Calculated properties

| Compound | Space group | measured | Functional | Remark | Result |
|---|---|---|---|---|---|
| tetragonal Sr2YTaO6 (strontium yttrium tantalate) | #87 | Sr2YTaO6 (P21/c): optical gap = 4.7 eV (at room temperature, from the onset of optical absorption) | HSE06 hybrid DFT | - | calculated bandgap energy 5.5 eV |
| hexagonal KPd3Pb5 | #191 | - | r2SCAN meta-GGA | - | average volume per atom 27 Å³ per atom |
| triclinic NiMn2O5 | #2 | - | GGA-PBE | - | largest site-resolved magnetic moment 2.35 μ_B; μ0M 0.59 T; energy change from FM to the most stable non-FM ordering -126 meV per magnetic atom |
| Li3Fe2O6 | Fdd2 | - | r2SCAN+U | - | average volume per atom 9 Å³ per atom |
| triclinic Sr3Ca2Fe3O12 | #1 | - | r2SCAN+U | - | average volume per atom 12 Å³ per atom |
| monoclinic NaRuB2O6 | #4 | - | r2SCAN meta-GGA | - | largest site-resolved magnetic moment 1.23 μ_B; μ0M 0.00 T; energy change from FM to the most stable non-FM ordering -247.8 meV per magnetic atom |
| Li8B2N4(CN2) | C2/m | - | r2SCAN+rVV10 | - | magnetic moment per atom 0.0 μB per atom |
| tetragonal NpAu2Ge2 | #139 | - | r2SCAN meta-GGA | - | magnetic moment per atom 0.0 μB per atom |
| orthorhombic Y5Ni4 | #71 | - | r2SCAN meta-GGA | - | E_f -0.3 eV/atom |
| cubic YbNi4Au | #216 | - | r2SCAN meta-GGA | - | E_f -0.2 eV/atom |
| rhombohedral Ti3Pt4Sb4 | #160 | - | r2SCAN meta-GGA | the magnetic order is undecided | largest site-resolved magnetic moment 0.74 μ_B; μ0M 0.04 T; modulus of the electron spin polarization P(EF) 56 %; energy change from FM to the most stable non-FM ordering 0.0 meV per magnetic atom |
| monoclinic La4PdO7 | #12 | - | r2SCAN meta-GGA | - | theoretical density 6.92 g/cc; energy relative to the most stable decomposition products 6 meV atom⁻¹; crystal binding energy relative to isolated atoms 6.51 eV/atom |
| CsLuGeO4 | Pnma | - | HSEsol | - | magnetic moment per atom 0.0 μB per atom |
| Ni3HF5 | Pmn21 | - | r2SCAN+U | - | average volume per atom 11 Å³ per atom |
| Mn4F15 | C2 | - | PBE+U | the magnetic order is undecided | magnetic moment per atom 0.7 μB per atom |
| tetragonal PtPb2 | #140 | - | r2SCAN+rVV10 | - | shear modulus 18 GPa; E-modulus 49 GPa |